Within PBEsol, Sn4Si4C5Ge3 (Pm) (-2.25% biaxial strain in the (100) plane) is found to have a calculated band gap of 0.00 eV.
Within PBE, Ba2Ti2Co2As4O (I4/mmm) (+2.4% biaxial strain in the (001) plane) is found to have a calculated band gap of 0.00 eV.
InGaAlP3 (Cm, No. 8) (-4.5% strain along the [010] axis, no transverse cell relaxation) was studied in HSE06@PBE, where its calculated band gap equals 1.81 eV.
Within GW (G₀W₀@PBE), yttrium orthoaluminate (YAlO3) (R32, No. 155) is found to have a calculated band gap of 6.07 eV.
wurtzite GaP (P63mc) (-2.4% uniaxial strain along [0001], other dimensions held) was studied in LDA, where its calculated band gap equals 1.04 eV. When GaP (P63mc) is measured, the band gap is 2.19 eV (nanostructure, film, 10 K, photoluminescence excitation).
YNbSe4 (P-6m2, No. 187) was studied in LDA, where its calculated band gap equals 0.00 eV.
Within PBE, TiMo3N4 (P-6m2, No. 187) (+0.75% (0001) biaxial strain) is found to have a calculated band gap of 0.00 eV.
Mg3BiPAs2 (P-6m2) (at 0.5 GPa) was studied in HSE06, where its calculated band gap equals 0.00 eV.
V2TaAsS6 (Cm, No. 8) was studied in HSE06 (remark: doubtful: the step to a band edge, which was taken from another method's bands, may not hold here), where its calculated band gap equals 0.41 eV.
Ag6SiSb (Pmm2, No. 25) was studied in PBEsol, where its calculated band gap equals 0.00 eV.
rock-salt lanthanum antimonide (Fm-3m, No. 225) was studied in RPBE, where its calculated band gap equals 0.00 eV. Experiment gives it a band gap of 0 eV (NaCl type, a metal, no gap).
Within GW (G₀W₀@PBEsol), anatase titanium dioxide ([110] axis strained uniaxially by +0.5%) is found to have a calculated band gap of 3.60 eV. Experiment gives unstrained TiO2 (anatase, I41/amd) a band gap of 3.2 eV (bulk value).